Calculated properties

Within HSEsol, titanium(III) oxybromide in #59 is found to have a calculated Eg^dir of 2.09 eV. Experiment gives it a band gap of 2.0 eV (single crystal, transmittance edge).

K2PdSe10 in #55 was studied in revPBE+D3, where its a equals 8.097 Å, its b-axis lattice constant equals 16.157 Å and its unit cell dimension c equals 10.900 Å.

YAl2 in Fd-3m was studied in LAK, where its a equals 7.892 Å. Measurements on it find a = 7.863 Å (powder XRD).

Within r2SCAN+rVV10, BaV6O11 in #194 is found to have a cell volume per atom of 10.6 A^3/atom.

chalcopyrite copper indium ditelluride was studied in DFT (PBEsol), where its formation energy per atom equals -0.22 eV atom⁻¹. As measured, CuInTe2 (I-42d) has a formation enthalpy of -107.1 kJ/mol.

MnP-type NiSi in Pnma was studied in r2SCAN meta-GGA, where its stiffness matrix element C33 equals 250 GPa, its stiffness matrix element C44 equals 120 GPa and its stiffness matrix element C66 equals 141 GPa.

AlB2-type magnesium diboride was studied in HSE06 hybrid DFT, where its formation energy per atom equals -0.12 eV atom⁻¹. As measured, MgB2 (P6/mmm) has a formation enthalpy of -51.5 kJ/mol (calorimetry).

Within r2SCAN meta-GGA, tetragonal CsAuCl3 perovskite in I4/mmm is found to have a cohesive energy E_coh of 2.87 eV atom⁻¹.